First-principles data

ScO₂ (C2/m), -1.2% biaxial strain in the (001) plane; HSE06; calculated band gap: 5.16 eV
SbAlPAs (R3m); r2SCAN+rVV10; density of states within about 0.2 eV of the Fermi level: 0.316 states/eV per atom; mean Fermi velocity: 10.00 10⁵ m/s
AlSeCl (Pmmn), at 0.5 GPa; vdW-DF-cx; calculated smallest direct gap: 1.538 eV
Mg3Zn3S5Se (P1), +2.4% uniaxial strain along [100]; r²SCAN; volume: 21.7 Å³ per atom
LuScNb₂Si₂ (Ima2); HSE06; calculated band gap: 0.00 eV
Sr₂CdGeN (P2₁/m), on the lattice of Sr2ZnGeN; PET-OMat-S (machine-learned potential); bulk modulus: 58 GPa
H₄PbNCl₃ (R3); PBEsol; elastic constant C33: 40.61 GPa; elastic constant C44: 9.38 GPa; Poisson's ratio (Hill average): 0.395; longitudinal speed of sound in a polycrystal: 3.401 km/s; transverse speed of sound in a polycrystal: 1.417 km/s; elastic Debye temperature: 179.2 K
ReFe (C2/m); r²SCAN; density of states within about 0.2 eV of the Fermi level: 0.998 states/eV per atom; mean Fermi velocity: 3.449 10⁵ m/s
In₂SnGeGa₂Se₆ (Amm2); HSE06; density of states within about 0.4 eV of the Fermi level: 0.307 states/eV per atom
Ca₂La₂CuAgO₈ (Amm2), on the lattice of Ba2La2CuAgO8; PBEsol+DMFT; largest lasting moment of a d shell in the paramagnet: 0.008 μB; largest instantaneous moment of a d shell: 0.404 μB
Ir₂CoNiAl₄ (P4mm); PET-OMat-S (machine-learned potential); formation energy: -0.79 eV per atom
C22H17N (C2), at 3 GPa; rVV10 (remark: doubtful: the cell isn't fully relaxed); volume: 8.2 Å³ per atom; vs experimental value: C22H17N (C2) at ambient pressure: volume 9.67 Å³/atom (133 K, diffraction)
MoPdSe₄ (P2₁/c); PBEsol; density of states within about 0.4 eV of the Fermi level: 0.569 states/eV per atom; shear modulus (Hill average): 55.79 GPa; Young's modulus (Hill average): 144.4 GPa; Poisson's ratio (Hill average): 0.294; longitudinal speed of sound in a polycrystal: 5.033 km/s; transverse speed of sound in a polycrystal: 2.717 km/s
In₇GaSb₈ (P4̄m2); r²SCAN; formation energy: -0.23 eV per atom
vacancy-ordered double perovskite Cs₂TeI₆; PBEsol; calculated band gap: 1.15 eV; vs experimental value: optical gap 1.59 eV (UV-vis reflectance)
EuAgTeF (P4/nmm), +1.5% uniaxial strain along [110]; PBEsol; lattice constant a: 4.243 Å; lattice constant c: 9.384 Å; density: 7.991 g/cm³; mean distance to the nearest neighbour: 2.684 Å; shortest distance from Te to its first shell of neighbours: 2.859 Å; longest distance from Te to its first shell of neighbours: 2.859 Å
Cd₂SeTe (P4/nmm); HSE12; calculated band gap: 0.00 eV
TaPt (Pm3̄m); PET-OMat-S (machine-learned potential); formation energy: -0.31 eV per atom
Ti₅Ni₃ (P4/mmm); rev-vdW-DF2 (remark: doubtful: it includes the strain energy of another functional's geometry); formation energy: -0.32 eV per atom
CoPd₃Ni₃ (R3m); SevenNet-0 (machine-learned potential); elastic constant C44: 42.57 GPa; Poisson's ratio (Hill average): 0.363; longitudinal speed of sound in a polycrystal: 4.956 km/s; transverse speed of sound in a polycrystal: 2.297 km/s; elastic Debye temperature: 327.7 K
CoPtNi2Cu4 (I4mm); HISS; density of states within about 0.2 eV of the Fermi level: 0.277 states/eV per atom; spin polarisation near the Fermi level: -10.85 %; largest spin moment on one atom: 2.517 μB
AuAg₄ (I4/m); HSE06; density of states within about 0.2 eV of the Fermi level: 0.213 states/eV per atom
AgAu₄Sn (F4̄3m); HSE12s; calculated band gap: 0.00 eV
Au₂AgCu₂In₂ (C2/m); PET-OMAD-S (machine-learned potential); bulk modulus: 94 GPa